We ran PBE on RbAuSe (space group Cmcm) and found that its formation energy is -0.76 eV per atom.
When Cs$_3$NiO$_2$(O$_2$)$_2$ (space group P$\bar{1}$) is calculated with r2SCAN+U, the formation energy is -1.09 eV per atom.
We ran r2SCAN on CsMnPO$_4$ (space group P$\bar{3}$) and found that its formation energy is -2.39 eV per atom.
When EuIrGaSn (space group C2/m) is calculated with LDA, the formation energy is -0.66 eV per atom.
When AuGaCl4 (space group P-42c) is calculated with r2SCAN, the formation energy is -0.90 eV per atom.
When LaYW$_2$C$_3$ (space group Cm) is calculated with r2SCAN, the formation energy is -0.28 eV per atom.
When Rb$_2$MgBeF$_6$ (space group Fm$\bar{3}$m) is calculated with r2SCAN, the formation energy is -3.28 eV per atom.
When PrOsSi$_3$ (space group I4mm) is calculated with PBE, the formation energy is -0.60 eV per atom.
When Ta2Co2NiSi (space group Ama2) is calculated with r2SCAN, the formation energy is -0.43 eV per atom.
We ran PBE on RbCuZrSe$_3$ (space group Cmcm) and found that its formation energy is -1.14 eV per atom.
When strontium diiodide (SrI$_2$) (space group P6$_3$/m) is calculated with r2SCAN+rVV10, the formation energy is -1.91 eV per atom. Experimentally, SrI2 (Pbca) has a formation enthalpy of -570 kJ/mol (298 K).
We ran r2SCANh on Lu$_2$BeTiO$_6$ (space group Pc) and found that its formation energy is -3.44 eV per atom.
When TlAuSe (space group Cmcm) is calculated with vdW-DF-cx, the formation energy is -0.15 eV per atom.
When Ba$_2$SiP$_4$ (space group I$\bar{4}$2d) is calculated with LAK, the formation energy is -0.94 eV per atom.
When Cs2Be2PtSe4 (space group C2/m) (no spin) is calculated with r2SCAN+rVV10, the formation energy is -1.03 eV per atom.
When lithium orthomolybdate (Li$_2$MoO$_4$) (space group I$\bar{4}$) is calculated with r2SCAN, the formation energy is -2.27 eV per atom. Experimentally, Li2MoO4 (R-3) has a formation enthalpy of -1520 kJ/mol (298.15 K, National Bureau of Standards evaluation of thermochemical measurements).